1. Co16GeP5 [P-1]: GGA-PBE maximum local spin moment 1.170 μ_B
2. Al₂GaP₂Sb [P3m1]: GGA-PBEsol bulk modulus B 70 GPa
3. Al₂AgCo₂ [I4/mmm]: SevenNet-l3i5 (machine-learned potential) (remark: doubtful: it relaxed to a cell whose proportions differ from the given one's by over 8%) arithmetic mean of the Voigt and Reuss shear moduli 42.10 GPa, VRH-averaged elastic modulus E 115.4 GPa, elastic stiffness coefficient c11 208.6 GPa, elastic stiffness coefficient c12 167.9 GPa, elastic stiffness coefficient c13 120.2 GPa, elastic stiffness coefficient c33 155.9 GPa
4. vanadium ditelluride (VTe₂), isolated sheet: GGA-PBE average two-dimensional elastic modulus E_2D 54.46 N/m, maximum local spin moment 0.994 μ_B
5. fluorite TiO2 [Fm-3m]: r2SCAN+rVV10 calculated band gap 1.48 eV [lab value: TiO2 (phase not stated): band gap = 3.2 eV (bulk)]
6. sodium iron trifluoride (NaFeF₃) [Cmcm], spins alternating (110) planes: r²SCAN maximum local spin moment 3.477 μ_B [lab value: NaFeF3 (Pnma): ordered moment = 4.25 μB (for Fe, at 2 K, by neutron diffraction, on a powder)]
7. ordered Zn₀.₅Hg₀.₅Se₀.₅Te₀.₅ [P3m1]: r²SCAN ΔH_f -0.39 eV/atom
8. Li2HfWO6 [C2], +0.8% uniaxial strain along [001]: GGA-PBE lattice constant a 5.122 Å, lattice parameter b 9.789 Å, cell length c 5.171 Å, mass density 6.168 g/cm³, average distance from each atom to its closest neighbor 1.980 Å, shortest bond length from O to its first coordination sphere 1.919 Å
9. Li3SrGaTe4 [P-43m]: PET-OMAD-S (machine-learned potential) bulk modulus B 31 GPa
10. AlGa₃N₃P [P3m1]: PET-OMAD-S (machine-learned potential) elastic stiffness coefficient c44 66.46 GPa
11. zinc-blende Si₀.₅Ge₀.₅: GGA-PBE volume per atom 21.9 A^3/atom
12. SnHfSr₂O₆ [I4/m], -2% uniaxial strain along [110]: GGA-PBE cell length c 8.347 Å, mass density 6.911 g/cm³, average distance from each atom to its closest neighbor 2.176 Å, shortest bond length from Sr to its first coordination sphere 2.622 Å, first-shell Sr bond distance (max.) 2.861 Å, mean transverse strain ε_trans 0.427 %
13. magnesium metasilicate (MgSiO₃) [C2/m], +3% biaxial strain in the (100) plane: LDA first-shell Si bond distance (max.) 1.717 Å, (100) out-of-plane strain -2.812 %
14. NbHfPb₂O₆ [P4/mmm]: GGA-PBEsol volume per atom 13.5 A^3/atom
15. PtCoFe [Imm2]: LAK net magnetization 1.80 μ_B/atom
16. CsMn2P2 [I4/mmm], spins alternating (100) planes: LDA calculated band gap 0.00 eV